G0W0@r2SCAN (with r2SCAN's spin-orbit coupling added) gives cubic double perovskite lead magnesium tungstate a theoretical least direct gap by G0W0 with spin-orbit coupling of 3.62 eV and a theoretical excess of the least direct gap over the band gap by G0W0 with spin-orbit coupling of 0.00 eV.
r2SCAN gives Al2PtLi in Fm-3m, no. 225 a volume of 13.8 Å³ per atom. When it is measured, the volume is 13.44 Å³/atom (diffraction).
DD-RSH-CAM with spin-orbit coupling gives monoclinic AlGaO3 a theoretical band gap of 6.95 eV. As measured, AlGaO3 (alloy, R-3c) has a band gap of 6.45 eV (film, XPS energy-loss onset).
r2SCAN gives germanium ditelluride in P-3m1, no. 164 (wavelength: 633, thickness: 10) a yellowness b* of 9, a chroma C* of 11, a share of sunlight that a flat surface absorbs of 18 %, a transmittance of daylight through a film 10 nm thick of 33 %, a width of the hyperbolic range of photon energy of 0.00 eV and a contrast of the reflectance between polarisations at 633 nm of 6 points.
r2SCAN+rVV10 predicts that InAsSe in Cmc21 has a bulk modulus of 19 GPa.
r2SCAN gives Al4SiC4 in P63mc a lattice thermal conductivity along a at 300 K by the Boltzmann equation in r2SCAN of 32.34 W/(m K), a lattice thermal conductivity along b at 300 K by the Boltzmann equation in r2SCAN of 32.34 W/(m K), a lattice thermal conductivity along c at 300 K by the Boltzmann equation in r2SCAN of 20.25 W/(m K), a free path beyond which half of the heat is carried at 300 K by the Boltzmann equation in r2SCAN of 46.5 nm, a mean lattice thermal conductivity with one isotope of each element at 300 K by the Boltzmann equation in r2SCAN of 28.55 W/(m K) and a share of the heat-carrying phonons' scattering that is by four-phonon collisions at 300 K by the Boltzmann equation in r2SCAN of 3.0 %.
r2SCAN gives Pd2Y5 in C2/c, no. 15 a volume of 27.6 Å³ per atom.
r2SCAN gives Fe3ZrSi2 in Pmmn, no. 59 (wavelength: 633, thickness: 10) a mean absorption of a small sphere in water from 400 to 700 nm of 14.2 μm² per μm³, a mean absorption of a small sphere in water from 700 to 1350 nm of 5.1 μm² per μm³ and a mean ε2 of the transitions between bands from 800 to 2500 nm of 35.9.
r2SCAN gives Al2NiSc in Cmcm, no. 63 a volume of 15.8 Å³ per atom.
HSE06 gives InAgSeS in I212121, no. 24 a theoretical least direct gap of 1.22 eV.
r2SCAN gives In2Sc2S in R-3m, no. 166 a width of the hyperbolic range of photon energy of 0.00 eV, a chroma C* of 8, a lightness L* of 78, a redness a* of -1, a yellowness b* of 8 and a least plasma energy over polarisations of 3.25 eV.
r2SCAN+rVV10 predicts that Rb2SnO2 in P212121 has a density of 4.53 g/cm³, an energy above competing phases of -13 meV/atom and a cohesive energy of 3.73 eV/atom.